Computed values

When La2MoSbSe2 (P-4m2) (at a pressure of 2 GPa) is calculated with LDA, the density of states within about 0.2 eV of the Fermi energy is 0.739 states/eV per atom.

We ran r2SCAN on ordered ZnS0.5Se0.5 (P3m1) ((0001) plane strained biaxially by +2.25%, remaining dimensions unchanged) and found that its m_e* is 0.16 m_e.

When Cu2Cd5 (P6_3/mmc) (uniaxial strain ∥ [0001]: -0.75%) is calculated with PBE, the volume per atom is 19 A^3/atom.

When an atomically thin sheet of CoBrCl is calculated with r2SCAN, the largest atomic spin magnetic moment is 2.600 μ_B.

When Sr2HfSiO6 (Fm-3m) is calculated with r2SCAN, the volume per atom is 12 A^3/atom.

We ran PBE on ordered Ge2.5Si0.5N4 (Pm) and found that its m_e* is 0.28 m_e.

When TiTaAg2 (P4/mmm) is calculated with PBEsol, the net magnetic moment μ is 0.0 μB per atom.

We ran PBE on VWSSe3 (P3m1) ((0001)-plane biaxial strain: +3%) and found that its net magnetic moment μ is 0.1 μB per atom.

When NaCuTiN2 (P-4m2) is calculated with PBE (remark: doubtful: it includes the strain energy of another functional's geometry), the formation energy from the elements is -0.6 eV per atom.

When AuGa2 (P-3m1) is calculated with PET-OMat-S (machine-learned potential), the single-crystal elastic constant C44 is 29.29 GPa, the Voigt-Reuss-Hill Poisson ratio ν_VRH is 0.345, the longitudinal sound velocity v_l (polycrystalline) is 3.055 km/s, the shear sound speed (polycrystalline) is 1.484 km/s and the Debye temperature Θ_D from the average sound velocity is 187.5 K. In the lab, AuGa2 (Fm-3m) shows a Debye temperature of 192 K (calorimetric, specific heat at 1.4-4.2 K).

We ran r2SCAN+rVV10 on La3LuO6 (Cm) (remark: doubtful) and found that its hole effective mass (harmonic mean over directions) is 2.858 m_e.

We ran PBE on LiNbS3 (R-3) and found that its computed band gap is 0.9 eV.